{"formula": "SnSSe", "sg": "P2_1/m", "case": "sheet, thickness 1 layer", "xc": "HSE06@PBE", "theoretical smallest direct gap [eV]": 1.872}
{"formula": "(11-20)-oriented Hg2MgSTe2 surface", "sg": "P3m1", "case": "8.9 Å thick film", "xc": "HSE06", "theoretical smallest direct gap [eV]": 1.849}
{"formula": "(110)-oriented cubic LiI surface", "case": "8.4 Å thick film", "xc": "RPBE", "theoretical smallest direct gap [eV]": 3.820, "observed": "bulk LiI (NaCl structure, Fm-3m): band gap = 6.1 eV"}
{"formula": "Pt2Sn2S7Se", "sg": "Cm", "case": "sheet, 2 monolayers", "xc": "HSE06@PBE", "theoretical smallest direct gap [eV]": 2.325}
{"formula": "(010)-oriented ZnHgCdTe3 surface", "sg": "Imm2", "case": "4.6 Å thick film", "xc": "HSE06@PBE", "theoretical smallest direct gap [eV]": 2.264}
{"formula": "(001)-oriented Na3HF2 surface", "sg": "C2/m", "case": "19.0 Å thick film", "xc": "HSE06@PBE", "theoretical smallest direct gap [eV]": 4.726}
{"formula": "SnPS3", "sg": "R-3", "case": "sheet, 2 layers", "xc": "PBE0@PBE", "theoretical smallest direct gap [eV]": 3.170}
{"formula": "Al3PAs2", "sg": "P3m1", "xc": "r²SCAN+D3(BJ)", "theoretical smallest direct gap [eV]": 2.707}
{"formula": "CuInO2", "sg": "P3m1", "case": "(11-20) surface, 3.5 Å film", "xc": "PBE+D3(BJ)", "theoretical smallest direct gap [eV]": 1.067}
{"formula": "BiSbSTe2", "sg": "R3m", "case": "sheet, 2 monolayers", "xc": "PBE+D3(BJ)", "theoretical smallest direct gap [eV]": 0.480}
{"formula": "(101)-oriented InRbTe2 surface", "sg": "I4/mcm", "case": "8.5 Å thick film", "xc": "HSE06@PBE", "theoretical smallest direct gap [eV]": 2.306}
{"formula": "(11-20)-oriented InAuTe2 surface", "sg": "P3m1", "case": "9.3 Å thick film", "xc": "GGA-PBE", "theoretical smallest direct gap [eV]": 1.040}
{"formula": "(110)-oriented cubic GaAs surface", "case": "16.0 Å thick film", "xc": "GGA-PBE", "theoretical smallest direct gap [eV]": 0.928, "observed": "bulk GaAs (F-43m): band gap = 1.35 eV (direct)"}
{"formula": "(010)-oriented orthorhombic MgSiN2 surface", "case": "16.2 Å thick film", "xc": "HSE06@PBE", "theoretical smallest direct gap [eV]": 4.508, "observed": "MgSiN2 (Pna21): smallest direct gap = 6.35 eV (film, optical transmittance)"}
{"formula": "TiZr2HfSe8", "sg": "P2/m", "case": "sheet, thickness 1 layer", "xc": "optB88-vdW", "theoretical smallest direct gap [eV]": 0.189}
{"formula": "Na2Te", "sg": "Fm-3m", "case": "(110) surface, 15.5 Å film", "xc": "HSE06@PBE", "theoretical smallest direct gap [eV]": 2.782}
{"formula": "(10-10)-oriented wurtzite HgTe surface", "sg": "P6_3mc", "case": "15.9 Å thick film", "xc": "PBEsol+D3(BJ)", "theoretical smallest direct gap [eV]": 0.163, "observed": "bulk HgTe (F-43m): band gap = 0.0 eV (300 K)"}
{"formula": "(11-20)-oriented GaInSb2 surface", "sg": "P3m1", "case": "4.5 Å thick film", "xc": "vdW-DF-cx", "theoretical smallest direct gap [eV]": 1.397, "observed": "bulk Ga0.5In0.5Sb (alloy, F-43m): band gap = 0.34 eV"}
{"formula": "InSbSeTe2", "sg": "R3m", "case": "sheet, thickness 1 layer", "xc": "rVV10+SOC", "theoretical smallest direct gap [eV]": 0.300}
{"formula": "(100)-oriented TeSe surface", "sg": "C2", "case": "22.0 Å thick film", "xc": "GLLB-SC", "theoretical smallest direct gap [eV]": 1.300, "observed": "bulk Se0.5Te0.5 (alloy, P3121): optical gap = 0.75 eV (approximate, nominal composition, optical absorption)"}
{"formula": "(100)-oriented AlInP2 surface", "sg": "Pmn2_1", "case": "6.0 Å thick film", "xc": "HSE06@PBE", "theoretical smallest direct gap [eV]": 2.161, "observed": "Al0.5In0.5P (alloy, F-43m): smallest direct gap = 2.69 eV (film, 5 K)"}
{"formula": "zincblende ZnO", "xc": "PBE0@PBE", "theoretical smallest direct gap [eV]": 3.056, "observed": "band gap = 3.27 eV (zinc blende)"}
{"formula": "(010)-oriented Pb5SSe2Te2 surface", "sg": "R3m", "case": "8.8 Å thick film", "xc": "HSE03", "theoretical smallest direct gap [eV]": 1.467}
{"formula": "(010)-oriented NbTaO5 surface", "sg": "P2_1/m", "case": "9.6 Å thick film", "xc": "HSE06@PBE", "theoretical smallest direct gap [eV]": 4.183}
{"formula": "PbGeBr2I2", "sg": "P2/m", "xc": "HSE03", "theoretical smallest direct gap [eV]": 2.437}
{"formula": "(110)-oriented chalcopyrite-type ZnGeP2 surface", "case": "3.9 Å thick film", "xc": "HSE06", "theoretical smallest direct gap [eV]": 2.074, "observed": "bulk ZnGeP2 (chalcopyrite, I-42d): smallest direct gap = 2.37 eV (300 K, A transition, pseudodirect material)"}
{"formula": "(11-20)-oriented Zn3HgMgS5 surface", "sg": "R3m", "case": "5.8 Å thick film", "xc": "PBE+D3", "theoretical smallest direct gap [eV]": 2.419}
{"formula": "(010)-oriented Ta2O5 surface", "sg": "Cmmm", "case": "6.5 Å thick film", "xc": "r²SCAN", "theoretical smallest direct gap [eV]": 3.442, "observed": "bulk Ta2O5 (Amm2): band gap = 4.0 eV (powder, diffuse reflectance)"}
{"formula": "(010)-oriented BaSbBr surface", "sg": "Fdd2", "case": "10.2 Å thick film", "xc": "GGA-PBEsol", "theoretical smallest direct gap [eV]": 0.449}
{"formula": "(001)-oriented GeSiO4 surface", "sg": "P2/c", "case": "9.3 Å thick film", "xc": "HSE06@PBE", "theoretical smallest direct gap [eV]": 5.346}
{"formula": "(0001)-oriented corundum-type In2O3 surface", "sg": "R-3c", "case": "7.4 Å thick film", "xc": "PBE0@PBE", "theoretical smallest direct gap [eV]": 3.557, "observed": "bulk In2O3 (Ia-3): band gap = 2.7 eV"}
{"formula": "TlSbTe2", "sg": "R-3m", "case": "(11-20) surface, 4.5 Å film", "xc": "GGA-PBE", "theoretical smallest direct gap [eV]": 1.267}